Simulation summary

- TiTaGe2Si2 [F222]: PET-OMAD-S (machine-learned potential) compression modulus 148 GPa
- YAlO3 (yttrium monoaluminate) [Imma]: SevenNet-0 (machine-learned potential) compression modulus 182 GPa; vs experiment: YAlO3 (Pnma): bulk modulus 192 GPa
- Ba (elemental barium) [Im-3m]: DFT-PBE compression modulus 9 GPa; vs experiment: bulk modulus 10.3 GPa (bcc, 298 K, annealed)
- normal spinel copper(II) gallate: DFT-PBEsol compression modulus 184 GPa
- 3R-WSe2 [R3m]: GFN1-xTB (tight binding) (remark: doubtful: it relaxed to a cell whose proportions differ from the given one's by over 8%) compression modulus 54 GPa; vs experiment: WSe2 (P63/mmc): bulk modulus 72 GPa
- Al3P2As [P3m1]: DFT-PBEsol compression modulus 82 GPa
- InGa2AlO6 [R3]: SevenNet-0 (machine-learned potential) compression modulus 182 GPa
- VNbCN [P3m1]: PET-OMat-S (machine-learned potential) compression modulus 290 GPa
- Fe2Co2MnNi [P4/mmm]: MACE-MPA-0 (machine-learned potential) compression modulus 177 GPa
- L12 Ni3Pt [Pm-3m]: EAM (force field) compression modulus 211 GPa
- PbSnS2 [P4/mmm]: PW91 compression modulus 56 GPa
- Cu3In2AlO6 [C2/m]: SevenNet-0 (machine-learned potential) compression modulus 136 GPa
- rock-salt LiCl [Fm-3m]: PBEsol+SOC compression modulus 35 GPa; vs experiment: bulk modulus 29.8 GPa (rocksalt, 298 K, isothermal, from compiled compressibilities)
- SrFCl [P4/nmm]: DFT (LDA) compression modulus 64 GPa; vs experiment: bulk modulus 53.7 GPa
- AlB3N2P2 [Cm]: GFN1-xTB (tight binding) compression modulus 163 GPa
- HfSiC2 [P3m1]: PET-OMat-S (machine-learned potential) compression modulus 157 GPa
- LuCoNiO4 [R3m]: PET-OMat-S (machine-learned potential) compression modulus 140 GPa
- Ni4SiGe3 [P21/m]: PET-OMat-S (machine-learned potential) compression modulus 139 GPa
- Mg2SSe [R3m]: CHGNet 0.3.0+D3(BJ) (machine-learned potential) compression modulus 44 GPa
- Pb5CdS4Se2 [C2/m]: SevenNet-l3i5 (machine-learned potential) compression modulus 45 GPa
- Mg3PdCu8 [P-4m2]: MACE-MPA-0 (machine-learned potential) compression modulus 96 GPa
- La2TiN2S2 [P-6m2]: PET-MAD-S 1.6 (machine-learned potential) compression modulus 104 GPa
- Co2Ni2GeSi3 [Pm]: SevenNet-l3i5 (machine-learned potential) (remark: doubtful: it relaxed to a cell whose proportions differ from the given one's by over 8%) compression modulus 166 GPa
- LuIn3 [Pm-3m]: DFT-PBEsol compression modulus 63 GPa
- Pb5SnS3Se3 [Cm]: PET-MAD-S 1.6 (machine-learned potential) compression modulus 50 GPa
- NaPb [P4/mmm]: DFT-PBEsol compression modulus 28 GPa
- Fe2Co3Pt [Cmmm]: EAM (force field) compression modulus 226 GPa
- PdFe [P-6m2]: PET-OMat-S (machine-learned potential) compression modulus 162 GPa
- BAlSbAs [P1]: PET-MAD-S 1.6 (machine-learned potential) compression modulus 75 GPa
- Fe (elemental iron) [Fm-3m]: PET-OMat-S (machine-learned potential) compression modulus 109 GPa; vs experiment: Fe (Im-3m): bulk modulus 173 GPa (single crystal, from single-crystal elastic constants)
- AuCdSi8 [Cmmm]: PET-OMat-S (machine-learned potential) (remark: doubtful: it relaxed to a cell whose proportions differ from the given one's by over 8%) compression modulus 83 GPa
- HfZrO4 (hafnium zirconate) [P21/c]: SevenNet-l3i5+D3(BJ) (machine-learned potential) compression modulus 210 GPa